formula & space group & system & observed & theory & remark & result \\
\hline
Ga7N3As4 & R3 & - & - & HSE06 & - & V/N 17.0 Å³/atom \\
Ti3Se4 & P63/m & - & - & PBEsol & - & density of states within about 0.4 eV of the Fermi energy 0.559 states/eV per atom \\
NbCu2Zn3 & P4/mmm & (110) facet, 6.0 Å slab & - & r2SCAN+SOC & doubtful & density of states within about 0.2 eV of the Fermi energy 0.666 states/eV per atom \\
Nb2WSi2 & P4/mbm & (101) surface, 9.3 Å film & - & rVV10 & doubtful: it includes the strain energy of another functional's geometry & surface energy σ 2.50 J m-2 \\
Ir2Rh3 & P-1 & - & - & HSE06 & - & density of states within about 0.4 eV of the Fermi energy 0.849 states/eV per atom \\
Ta4SnC2P & - & (11-20)-oriented film, thickness ≈ 8 Å, indices referred to the ordered cell, Si substituted for the outermost Sn & - & HSE03 & - & density of states within about 0.2 eV of the Fermi energy 0.450 states/eV per atom \\
TiPt6Sn & P4/mmm & In substituting for Sn, 1 in 4 & - & r2SCAN+SOC & - & density of states within about 0.4 eV of the Fermi energy 0.387 states/eV per atom \\
K2CrOF5 & C2/c & V_K[0] defect, 36-atom supercell & - & r2SCAN & - & average outward displacement of the defect's nearest neighbors 0.084 Å; max. displacement of host atoms 0.387 Å \\
CaY2Se4 & P2/m & Sb_Se defect (4-fold site), 1/16 substitution & - & HSE06 & - & a 7.092 Å; b 4.111 Å; c lattice constant 7.283 Å; average bond length at the dopant site (4 nearest neighbors) 3.125 Å; atomic volume change ΔΩ/Ω_0 1.059 % \\
Cs3KV4N8 & P-4m2 & - & - & PBEsol & doubtful & harmonic average of the effective mass of holes over crystal directions 0.255 m₀ \\
VRu8 & I4/mmm & - & - & PBEsol & - & theoretical electronic band gap 0.00 eV \\
Pt4NiCu11 & Fmmm & - & - & r2SCAN & - & density of states within about 0.4 eV of the Fermi energy 0.607 states/eV per atom \\
FeAl6 & Cmcm & Ta substituting for Al (site 2 of 3), 1 in 24 & - & r2SCAN & - & ΔE_sub -0.03 eV \\
ceria (cerium(IV) oxide) & - & K_Ce defect, 1/8 substitution & - & SevenNet-0 (machine-learned potential) & - & ΔE_sub 11.57 eV \\
NiSnSb2 & P3m1 & (11-20) facet, 4.1 Å slab & - & HSE06 & doubtful & vacuum work function 4.66 eV \\
In2BSb3 & I-4m2 & - & - & PBEsol & - & θ_D from elastic constants 212.3 K \\
Ti2FeIr & P4/mmm & V_Ti[0] defect, 32-atom supercell & - & r2SCAN & doubtful & density of states within about 0.4 eV of the Fermi energy 0.519 states/eV per atom; spin polarization near the Fermi level 19.67 %; net spin magnetic moment per cell 4.133 μ_B; maximum local spin moment 1.677 μ_B \\
NaPSe3 & P-1 & (100) surface, 17.6 Å film & - & r2SCAN & - & surface energy σ 0.13 J m-2 \\
Sr3Al2Sn2 & Immm & (100) facet, 11.1 Å slab & - & PBEsol & - & surface energy σ 0.92 J m-2 \\
RuIn3 & Pnma & (100) surface, 3.6 Å film & - & HSE06 & - & theoretical electronic band gap 0.00 eV \\
MgCdZnSe3 & Cm & V_Se[0] defect (next to 1 Cd, 1 Mg and 2 Zn), relative to the pure elements, supercell of 36 atoms & - & MACE-MPA-0 (machine-learned potential) & - & formation energy 3.25 eV \\
Zr2Ga & P63/mmc & - & Zr2Ga (I4/mcm): volume = 20.39 Å³/atom (diffraction) & PET-OMat-S (machine-learned potential) & - & V/N 20.1 Å³/atom \\
CaLaAgTe3 & P21/m & (001) surface, 9.5 Å film & - & LDA & - & ionisation energy 5.23 eV \\
Sc13Ag13S2O24 & P-1 & two solute atoms far from each other & - & r2SCAN+SOC & doubtful: it includes the strain energy of another functional's geometry & defect pairing energy (negative when pairing is favourable) -0.380 eV \\
Sc9Ga3O2 & P-3m1 & V_Sc[0] defect (14-fold site), relative to the pure elements, supercell of 28 atoms & - & HSE06 & doubtful: it includes the strain energy of another functional's geometry & formation energy 0.71 eV \\
FeTi2Si2 & C2/m & - & - & mBEEF & doubtful: it includes the strain energy of another functional's geometry & E_form -0.64 eV atom⁻¹ \\
AgCu3Al2 & P3m1 & - & - & PBEsol & - & bulk elastic modulus 127 GPa \\
Al6PAs5 & C222 & Sn_As defect (site 1 of 3), 1/10 substitution & - & r2SCAN & doubtful & net spin magnetic moment per cell 0.333 μ_B; maximum local spin moment 0.075 μ_B \\
Cr2Rh3Zn & P4/mmm & (110) facet, 6.3 Å slab & - & HSE06 & doubtful: it includes the strain energy of another functional's geometry & surface energy σ 1.74 J m-2 \\
OsAl2 & I4/mmm & (101) surface, 8.9 Å film & - & HSE12 & - & theoretical electronic band gap 0.00 eV \\
MgZn3W4O16 & P2 & Mg_i[0] defect, 24-atom supercell & - & HSE06 & - & theoretical largest energy gap near the Fermi level 3.127 eV; theoretical energy gap between occupied and unoccupied states 1.158 eV; net spin magnetic moment per cell 0.000 μ_B; maximum local spin moment 0.413 μ_B \\
B2 PdAl & - & Pb_Al defect, 1/16 substitution & - & r2SCAN & - & density of states within about 0.4 eV of the Fermi energy 0.325 states/eV per atom \\